Calculated properties

CoPd2Ni [P4/mmm], (110)-plane biaxial strain: +3%, cell clamped out of plane by DFT-PBE => avg. NN distance r_NN 2.696 Å, shortest Co–neighbor distance in the first coordination shell 2.696 Å, longest Co bond length in the first coordination shell 2.784 Å
MgHfTiO5 [Amm2] by DFT-PBE => theoretical E_gap 3.1 eV
Mn3Cu3GaO8 [C2/m] by PBE+U => lattice parameter a 11.14 Å, lattice parameter b 6.445 Å, lattice constant c 6.801 Å, conventional unit-cell parameter β 123.2 degrees
SrF2 [Pnma] by DFT-PBE => conduction-band effective mass 0.48 m_0
Sn [Imma] by DFT-r2SCAN => average volume per atom 28 A^3/atom [measured: Sn (I41/amd): volume 27.06 Å³/atom (298 K, diffraction)]
Ge by DFT-PBEsol => ν_VRH 0.212, hardness (Vickers, empirical estimate) 7.249 GPa, longitudinal wave velocity of the polycrystalline aggregate 4.988 km s⁻¹, transverse sound velocity v_t of the polycrystalline aggregate 3.015 km s⁻¹, elastic Debye temperature θ_D 349.7 K [measured: Poisson's ratio 0.207 (isotropic average of measured elastic constants), Knoop hardness 7.65 GPa, longitudinal speed of sound 5.41 km/s, transverse speed of sound 3.207 km/s (cubic, 0 K), Debye temperature 370 K (diamond)]
Sr2HfZrO6 [I4/m] by HSE06@PBE => theoretical lowest direct band-gap energy E_dir 5.704 eV
CaCdMnO4 [I4mm] by DFT-PBEsol => average volume per atom 11 A^3/atom
ordered Ta0.5Nb0.5P [Pmm2], (010) biaxial strain, ε = -1% by DFT-r2SCAN => lattice parameter a 3.297 Å, lattice parameter b 3.358 Å, lattice constant c 11.31 Å, theoretical density 8.908 g/cm3, avg. NN distance r_NN 2.520 Å, shortest Nb–neighbor distance in the first coordination shell 2.519 Å
Ag2MgHgAs2S6 [P1], -1.5% uniaxial strain along [100] by DFT-PBEsol => conduction-band effective mass 0.44 m_0
Na2LiNi3O6 [P-1], (010)-plane biaxial strain: -4.5%, cell clamped out of plane by DFT-r2SCAN => density of electronic states g(E) within roughly 0.4 eV on either side of the Fermi level 0.159 states/eV per atom, degree of spin polarisation around E_F 99.94 %, highest spin magnetic moment among all atomic sites 0.826 Bohr magnetons
Fe3Ni5Zn2 [P4/mmm], +4.5% shear strain between [100] and [001] by MACE-MPA-0 (machine-learned potential) => strain-induced change in total energy 8.085 meV per atom, shear stress σ_s 4.883 GPa